Simulation summary

Pd2V2O7 in C2/c was studied in r²SCAN, where its dE_g/dP equals -40.9 meV/GPa, its calculated V(dE_g/dV) equals 0.52 eV, its calculated direct-gap volume deformation potential a<sub>V</sub> equals -0.80 eV and its B equals 12.8 GPa.
Within r²SCAN, AgF<sub>2</sub> (argentic fluoride) in Cmce is found to have a volume of 13.9 A^3/atom. In the lab, AgF2 (Pbca) shows a volume of 13.80 Å³/atom (diffraction).
Ca2Y3NpN6 in C2/m was studied in r²SCAN, where its electron DOS mass m<sub>de</sub> equals 0.58 mₑ, its effective density of states in the conduction band at 300 K equals 1.1e+19 per cm³, its energy offset of the next same-spin conduction band equals 0.48 eV, its effective mass of a hole (m*<sub>h</sub>) equals 2.9 mₑ, its effective hole mass for density of states calculations equals 3.8 mₑ and its 300 K effective density of valence-band states N<sub>V</sub> equals 1.8e+20 per cm³.
Within r2SCAN+U, Mn<sub>4</sub>Rb<sub>3</sub>F<sub>12</sub> in Im-3m is found to have a σ<sub>abs</sub>/V for a small spherical nanoparticle in water at λ = 400–700 nm of 0.37 μm²/μm³ and a σ<sub>abs</sub>/V for a small spherical nanoparticle in water at λ = 700–1350 nm of 6.3 μm²/μm³.
Within r²SCAN, Hf2Au8Al in Immm is found to have an imaginary part of the interband dielectric function at 0.5 eV of 47, an imaginary part of the interband dielectric function at 0.75 eV of 44, an imaginary part of the interband dielectric function at 1 eV of 39, an imaginary part of the interband dielectric function at 1.25 eV of 34, an imaginary part of the interband dielectric function at 1.5 eV of 30 and an imaginary part of the interband dielectric function at 2 eV of 20.
Within r²SCAN, MgGa<sub>2</sub>S<sub>4</sub> (magnesium gallium sulfide) in I-42m is found to have a V<sub>zz</sub>(Mg) of -0.95 ×10²¹ V/m², a Mg-site field-gradient asymmetry parameter of 0.00, a Mg NQCC (absolute value) of 4.58 MHz, a highest pure quadrupole resonance frequency of magnesium of 1.37 MHz, a V<sub>zz</sub>(Ga) of 0.43 ×10²¹ V/m² and a Ga-site field-gradient asymmetry parameter of 0.00.
C<sub>2</sub>H<sub>12</sub>Cl<sub>6</sub>N<sub>6</sub>Sn in C2/c was studied in r2SCAN+rVV10, where its V<sub>zz</sub>(Sn) equals 0.42 ×10²¹ V/m², its Sn-site field-gradient asymmetry parameter equals 0.64, its V<sub>zz</sub>(C) equals 2.67 ×10²¹ V/m² and its C-site field-gradient asymmetry parameter equals 0.04.
PdMo<sub>4</sub>Ti<sub>5</sub> in P4/mmm was studied in r²SCAN, where its imaginary part of the interband dielectric function at 0.5 eV equals 117, its imaginary part of the interband dielectric function at 0.75 eV equals 60, its imaginary part of the interband dielectric function at 1 eV equals 55, its imaginary part of the interband dielectric function at 1.25 eV equals 34, its imaginary part of the interband dielectric function at 1.5 eV equals 24 and its imaginary part of the interband dielectric function at 2 eV equals 19.
Within r2SCAN+U, K2PuSnBr8 in P2/m is found to have an occupied Sn 5s band center relative to the valence band maximum of -6.13 eV, a tin 5p occupation number per atom of 1.6, a bromine 4p occupation number per atom of 5.4 and an occupied Br 4p band center relative to the valence band maximum of -2.38 eV.
Within r2SCAN+rVV10, CH<sub>7</sub>F<sub>5</sub>N<sub>6</sub>O<sub>2</sub>S in P-1 is found to have an elastic stiffness C44 of 7.1 GPa, an elastic stiffness C55 of 12.0 GPa, an elastic stiffness C66 of 9.5 GPa, an elastic stiffness C14 of -2.3 GPa, an elastic stiffness C15 of -2.1 GPa and an elastic stiffness C16 of 2.3 GPa.
Within r²SCAN, Pd<sub>6</sub>Ni<sub>2</sub>Mo in C2/m is found to have a density of states at the Fermi level of 1.03 per eV per atom.
Within r²SCAN, Ga<sub>4</sub>Pt<sub>2</sub>Ba<sub>3</sub> in C2/m is found to have an imaginary part of the interband dielectric function at 3 eV of 8.0 and an imaginary part of the interband dielectric function at 5 eV of 4.8.
Within r²SCAN, Ti3AsN2 in P63/mmc is found to have a volume of 11.7 A^3/atom.
Sr2CePuO6 in P21/c was studied in HSE06, where its calculated energy gap equals 3.05 eV.
FeMnCuTe<sub>3</sub> in P2<sub>1</sub>/m was studied in r2SCAN+rVV10, where its mean Bader basin volume V<sub>Bader</sub> of Cu equals 14.0 Å3, its mean Bader basin volume V<sub>Bader</sub> of Mn equals 12.6 Å3, its mean Bader basin volume V<sub>Bader</sub> of Fe equals 13.0 Å3 and its mean Bader basin volume V<sub>Bader</sub> of Te equals 35.0 Å3.
Ba<sub>4</sub>KB<sub>3</sub>N<sub>6</sub> in Im-3m was studied in r²SCAN, where its closest B–N contact distance equals 1.34 Å, its closest K–N contact distance equals 2.68 Å and its closest Ba–N contact distance equals 2.92 Å.
Within r²SCAN, SrPt(PO4)2 in C2/m is found to have an elastic stiffness C11 of 114 GPa, an elastic stiffness C12 of 41.9 GPa, an elastic stiffness C13 of 32.9 GPa, an elastic stiffness C22 of 226 GPa, an elastic stiffness C23 of 88.9 GPa and an elastic stiffness C33 of 137 GPa.
LiLaSbH in P4/nmm was studied in r²SCAN, where its calculated direct gap E<sub>g</sub>^dir equals 0.43 eV and its calculated band gap in the presence of spin-orbit coupling equals 0.33 eV.
Within r2SCAN+rVV10, InSn3I8 in R-3m is found to have a volume of 40.1 A^3/atom.
Within r²SCAN, La2YIn in P4/mmm is found to have an imaginary part of the interband dielectric function at 0.5 eV of 66, an imaginary part of the interband dielectric function at 0.75 eV of 45, an imaginary part of the interband dielectric function at 1 eV of 38, an imaginary part of the interband dielectric function at 1.25 eV of 42, an imaginary part of the interband dielectric function at 1.5 eV of 34 and an imaginary part of the interband dielectric function at 2 eV of 18.
Within r²SCAN, Eu2Zn(BO3)2 in C2/m is found to have a europium 5d occupation number per atom of 0.8, an occupied Eu 5d band center relative to the valence band maximum of -7.06 eV, a europium 4f occupation number per atom of 7.0, an occupied Eu 4f band center relative to the valence band maximum of -0.22 eV, a zinc 3d occupation number per atom of 9.9 and an occupied Zn 3d band center relative to the valence band maximum of -8.48 eV.
Within r²SCAN, Mo7Cr in R-3m is found to have a formation energy per atom of 0.06 eV/atom.
PtCoFe<sub>2</sub> in P4/mmm was studied in r²SCAN, where its bare Drude plasma energy equals 4.06 eV, its minimum unscreened plasma energy over polarizations equals 2.23 eV, its lowest volume plasmon energy E<sub>p</sub> equals 20.98 eV, its negative of the ratio of the real to the imaginary part of the permittivity at 633 nm equals 0.14, its absorptance averaged over the solar spectrum in the opaque limit equals 35 % and its light transmittance τ<sub>v</sub> of a 10 nm layer equals 14 %.
Heusler InAu<sub>2</sub>Th was studied in r²SCAN, where its density of states at the Fermi level equals 0.48 per eV per atom.